Formula; Space group; System; expt.; Method; Remark; Result
Ag2ZnSnSe3S; Cm; -; -; HSE; -; calculated band gap 0.78 eV
Cu9Si2O8(NO3); P1; (01-1) facet; -; r²SCAN; may be polar; surface energy 0.42 J/m²
ZrIn3; I4/mmm; -; -; r²SCAN; -; formation energy -0.33 eV per atom
Ga2SiS; I-42d; -; -; HSE; -; "bulk modulus in HSE06 68 GPa; shear modulus in HSE06 40 GPa; Young's modulus in HSE06 100 GPa"
Ca3ScCrO6; R-3c; -; -; r²SCAN; -; "largest atomic moment 2.31 μB; magnetisation 0.00 T; lead of parallel spins over the best other order -14 meV per magnetic atom"
AgHg2GaS4; I-42m; -; -; r2SCAN+rVV10; -; energy of the cheapest swap of two unlike atoms 0.21 eV
RbScHBP2O9; P-1; element: O; -; r2SCAN, initial state alone; -; "mean initial-state estimate of the O 1s binding energy 526.55 eV; range of the initial-state estimates of O 1s over the sites 0.99 eV"
Mn(NO3)2; Pa-3; -; -; HSE06+D3; -; calculated band gap 4.52 eV
Ba2CdAs2; Ibam; -; -; a fit to the RPA's screening (on r2SCAN's bands); -; inverse range of the screening 1.17 Å⁻¹
Ca6Pd5; C2/m; -; -; r²SCAN; -; "density 4.71 g/cm³; energy above competing phases 23 meV/atom; cohesive energy 3.62 eV/atom; states at Fermi level 0.39 per eV per atom"
CaZrNi2As2(01-11) surface; P-3m1; spin-paired calculation; -; r2SCAN+rVV10; -; work function 3.50 eV
beta-divanadium pentoxide; -; Zr dopant on a vanadium site (Zr_V); -; the study of a defect (r2SCAN+rVV10, along one configuration coordinate); -; "width of the defect's emission band at half its height, at 300 K 0.64 eV; defect's Huang-Rhys factor 13.8"
Cs2ZrO3; Cmcm; -; -; r2SCAN (on a learned potential's structures, which DFT didn't relax again where its forces were small, with any size correction from that potential's own relaxations); here with no correction for the supercell's size; migration barrier for interstitial Cu along the easiest path 1.061 eV
Sc2CuAl3; R-3m; -; -; r²SCAN; -; "elongation of the equilibrium shape 1.07; flatness of the equilibrium shape 1; share of the equilibrium shape on its main form of face 41 %; mean surface energy of the equilibrium shape 1.56 J/m²; formation energy of a 5 nm particle -0.313 eV per atom; sphericity of the equilibrium shape 0.97"
La7ScNb24O72; P1; -; -; r²SCAN; -; "density 5.02 g/cm³; energy above competing phases 34 meV/atom; cohesive energy 6.86 eV/atom"
Heusler ScPd2Sn; Fm-3m; -; -; r²SCAN; -; formation energy -0.89 eV per atom
Lu4Hf3O12; P-1; neutral vacant Hf site (VHf); -; r²SCAN; -; change of the net moment by a vacancy 0.00 μB
In7OsV8O32; C2/m; -; -; HSE; -; "density 4.92 g/cm³; energy above competing phases 16 meV/atom"
hcp zinc metal; P6_3/mmc; spin-paired calculation; Zn (P63/mmc): volume = 15.21 Å³/atom (diffraction); r²SCAN; -; volume 14.3 Å³ per atom
pyrochlore lutetium dititanate; Fd-3m; -; -; HSE; -; "calculated least direct gap 4.39 eV; calculated band gap with spin-orbit coupling 4.35 eV"
Ba3Bi2(PO4)4; C2/c; -; -; HSE; -; magnetic moment 0.00 μB per atom
Bi7Ta3O18; P1; -; -; r²SCAN; -; formation energy -2.02 eV per atom
Zr5Si4; P41212; interstitial F; -; r²SCAN; -; "binding energy of one added F atom 3.22 eV; volume that one added F atom takes up 8.4 Å³; change of the cell's net moment with one F atom added 0.00 μB"
Ca2Rh3Al5; Ibam; (010) surface; -; r²SCAN; -; work function 3.66 eV